First-principles data

When BaTi2SnO6 (space group #123) (fixed PbTi2SnO6 cell) is calculated with revPBE, the calculated smallest direct gap is 1.512 eV.
When Ga3AlSbPAs2 (space group #6) is calculated with r²SCAN, the calculated smallest direct gap is 0.894 eV.
We ran LDA on Ba2HfO4 (space group #139) and found that its calculated smallest direct gap is 3.492 eV.
When AuAlSe2 (space group #31) is calculated with PBE+D3(BJ), the calculated smallest direct gap is 0.396 eV.
We ran HSE06 on SrPbTiSnO6 (space group #25) (fixed BaSrTiSnO6 cell) and found that its calculated smallest direct gap is 4.121 eV.
In experiments on TlBiSSe (trigonal layered, hexagonal setting, S/Se disordered, R-3m), the band gap is 0.03 eV (2 K, infrared magneto-transmission). We ran HSE06 on TlBiSSe (space group #12) and found that its calculated smallest direct gap is 0.798 eV.
When a nanosheet of Bi3AsSe3Te3 is calculated with LDA, the calculated smallest direct gap is 0.804 eV.
We ran PBE on ScAlN2 (space group #156) (fixed AlGaN2 cell) and found that its calculated smallest direct gap is 3.038 eV.